Q: What does HSEsol give for the (001) facet of sodium calcium tantalum oxide (Na3Ca2TaO6) (Fddd, #70) (14.6-Å-thick slab)?
A: The ionization potential (IP) is 4.63 eV.

Task: estimate the r2SCAN+D3(BJ)-ATM+SOC result for Al2 Ga1 Hf3 Pd1 Rh2(010) surface (Amm2, #38) (12.4-Å-thick slab).
Answer: near-Fermi-level density of states (DOS, window half-width ≈ 0.2 eV) 0.625 states/eV per atom

Task: estimate the DFT (PBEsol) result for strontium iron boride (SrFeB) (P4/nmm, #129).
Answer: magnetic moment per atom 0.27 μ_B/atom

Task: estimate the r2SCAN+rVV10 result for F_N (site 1 of 3) in C2 Cr1 N3 Ti4 (R3m, #160) (1 of 12 replaced) (remark: doubtful: it includes the strain energy of another functional's geometry).
Answer: ΔE_sub -0.44 eV

Task: estimate the r2SCAN+D3(BJ) result for Nb_Hf (next to 3 S and 3 Se) in Hf4 S4 Se1 Te3 (P3m1, #156) (1 of 12 replaced).
Answer: unit-cell edge length a 3.727 angstrom, c-axis lattice parameter 25.18 angstrom, average nearest-neighbor distance at the 6-coordinate dopant site 2.584 angstrom and relative change in volume per atom -1.465 %

In experiments on undoped ZnGeP2 (I-42d), the band gap is 2.0 eV (single crystal, absorption edge and electroreflectance).
Q: What does vdW-DF-C09 give for Te_P in chalcopyrite zinc germanium phosphide (I-42d, #122) (1 of 16 replaced)?
A: The computed largest eigenvalue gap in the neighborhood of the Fermi level is 0.976 eV and the computed ε(lowest unoccupied) − ε(highest occupied) is 0.000 eV.

Task: estimate the SG4 result for the Au-Ag-In-Sn compound Au3AgIn3Sn (Pmm2, #25).
Answer: near-Fermi-level density of states (DOS, window half-width ≈ 0.4 eV) 0.325 states/eV per atom

Q: What does DFT (r2SCAN) give for Ga substituting for Zn (site 2 of 2) in PtCu3Zn4 (Pmma) (1 in 16)?
A: The near-Fermi-level density of states (DOS, window half-width ≈ 0.4 eV) is 0.281 states/eV per atom.

Q: What does rev-vdW-DF2 give for Al substituting for Mo (next to 5 Se and 1 Te) in NbMo3Se7Te (P1) (1 in 6)?
A: The near-Fermi-level density of states (DOS, window half-width ≈ 0.4 eV) is 0.524 states/eV per atom.

Task: estimate the MVS result for the (001) surface of Ta4SiSe8 (F-43m) (15.5 Å film).
Answer: workfunction 4.04 eV

Task: estimate the MACE-MPA-0 (machine-learned potential) result for neutral Ge_Ag (10-fold site) in Ag5 Ge2 O6 (P-31m, #162) (relative to the pure elements, supercell of 39 atoms).
Answer: formation enthalpy -0.79 eV

Task: estimate the rVV10 result for an ultrathin sheet of bismuth telluride (Bi2Te3) (Pnma, #62) (thickness 1 layer).
Answer: energy of cleavage 0.40 J/m²

Task: estimate the DFT (PBEsol) result for Ca2 O8 Se1 W1 (P2/c, #13).
Answer: V/N 12.5 Å³/atom

Q: What does MACE-MPA-0 (machine-learned potential) give for neutral V_Cs in cesium chromium telluride (CsCrTe2) (R3m, #160) (relative to the pure elements, supercell of 28 atoms)?
A: The formation enthalpy is 0.91 eV.

Task: estimate the PBEsol+DMFT result for manganese iron cobalt boride (Mn2FeCo5B4) (Cm, #8).
Answer: largest long-lived d-shell local moment in the paramagnetic state 1.517 Bohr magnetons and maximum equal-time d-shell moment 2.391 Bohr magnetons

Q: What does DFT (PBEsol) give for the (110) facet of Fe-Ga-Al compound Fe4GaAl5 (P4/mmm, #123) (8.2-Å-thick slab)?
A: The workfunction is 4.53 eV.